Computed values

- MgGaSiN3 (Cc), -1% biaxial strain in the (001) plane: HSE computed band gap 5.1 eV
- YMn3Al3GaO12 (R-3), spins 120° order: HISS computed band gap 5.4 eV
- B2 tin(II) telluride: HSE12 computed band gap 0.0 eV; vs measured: SnTe (rock salt, Fm-3m): band gap = 0.18 eV
- SrTlAlSe4 (P4/nbm): SG4 computed band gap 0.3 eV
- Ga2S2Te (I41md): r²SCAN computed band gap 2.5 eV
- Mg3Pb4S3Se4 (R3m): GGA-PBEsol computed band gap 0.2 eV
- TlRuCrO6 (P-31c): r²SCAN computed band gap 0.0 eV
- In4Al3Sb7 (R3m), R3m order with 29% unlike pairs: GGA-PBEsol computed band gap 0.2 eV